According to GGA-PBEsol, the (010) surface plane of titanium digermanide (TiGe2) in Immm, No. 71 (3.5 Å thick) (remark: doubtful) has a density of states N(E) averaged over approximately EF ± 0.2 eV of 0.251 states/eV per atom. At the GGA-PBE level, a neutral Se-on-Si antisite in CuAlSiSe4 in I-4 (35-atom cell) shows a computed widest band gap in the vicinity of the Fermi level of 0.929 eV and a computed HOMO-LUMO gap of 0.929 eV. At the GGA-PBE level, TiNbGe2 in Cmmm, No. 65 shows a computed band gap Eg of 0.00 eV. According to GGA-PBEsol, ordered Hf0.2Zr0.8N in Immm, No. 71 has a density of states N(E) averaged over approximately EF ± 0.4 eV of 0.310 states/eV per atom. At the r²SCAN level, LaAsTe in Pnma, No. 62 shows an enthalpy of formation of -1.52 eV/atom. At the GGA-PBE level, LiSbSe2(010) in Cm, No. 8 (11.4 Å thick) shows an average nearest-neighbor distance of 2.607 Å, a height difference between the highest and lowest nuclei in the film of 8.564 Å and a smallest interatomic separation of 2.515 Å. According to r²SCAN, Cs2SnBrCl5(100) in I4mm, No. 107 (7.4 Å thick) has a computed minimum direct band gap of 3.084 eV. At the r²SCAN level, TiNbRu4Al2(10-10) in R-3m, No. 166 (5.0 Å thick) shows a workfunction of 4.17 eV. According to r²SCAN, LiPd in P-6m2, No. 187 (remark: doubtful: it includes the strain energy of another functional's geometry) has an enthalpy of formation of -0.42 eV/atom. At the GGA-PBE level, WTiO4(001) in P2/c, No. 13 (7.3 Å thick) shows a surface energy γ of 1.05 J/m^2. According to SevenNet-0 (machine-learned potential), the (001) surface of rutile-type ZrO2 in P42/mnm (8.1 Å film) has a surface energy γ of 1.69 J/m^2. When ZrO2 (amorphous) is measured, the mean surface energy is 0.7 J/m² (surface enthalpy, derived from experimental data). According to r2SCAN+D3(BJ), As2Sb2Se2STe3 in P-1, No. 2 has a mean atomic volume of 27.4 Å³ per atom. According to HSE, Mo2SSe3 in P3m1 has a computed widest band gap in the vicinity of the Fermi level of 1.157 eV and a computed HOMO-LUMO gap of 1.157 eV. At the PBEsol+U level, CuCrS2 in R3m shows a maximum local spin moment of 3.114 μ_B. Measurements on it find an ordered moment of 2.37 μB (for Cr, by neutron diffraction). At the r²SCAN level, MoPt2-type VNi2(010) (8.8 Å thick) shows a workfunction of 4.53 eV. At the DFT-LDA level, a neutral Ge vacancy (site 7 of 10) in SnGe10Si in Pm (24-atom cell) shows a density of states N(E) averaged over approximately EF ± 0.4 eV of 0.200 states/eV per atom.